BaPtGe2 (Cmcm) by anisotropic Eliashberg theory in PBEsol → superconducting transition temperature from anisotropic Eliashberg theory 2.2 K
2H-LiNbS2 by r²SCAN → electronic dielectric constant 11.59
HgIn2Se4 (C2/m) by r2SCAN with spin-orbit coupling → r2SCAN+SOC band gap 0.60 eV [experimental value: HgIn2Se4 (I-4): band gap 1.45 eV]
KNaSe3 (Cmc21) by HSE → calculated Eg 1.60 eV
Ti4Tc2C5 (P-3m1) by r²SCAN → resistivity ρ at 300 K 67.3 μΩ·cm
Sr2CaICl5 (Pca21) by r2SCAN+rVV10 → magnetic moment per atom 0.00 μB/atom
K3SbS4 (R3c) by HSE → calculated Eg 3.36 eV
CsAuIBr2 (I4/mmm) by r2SCAN+rVV10 → me* 0.24 m₀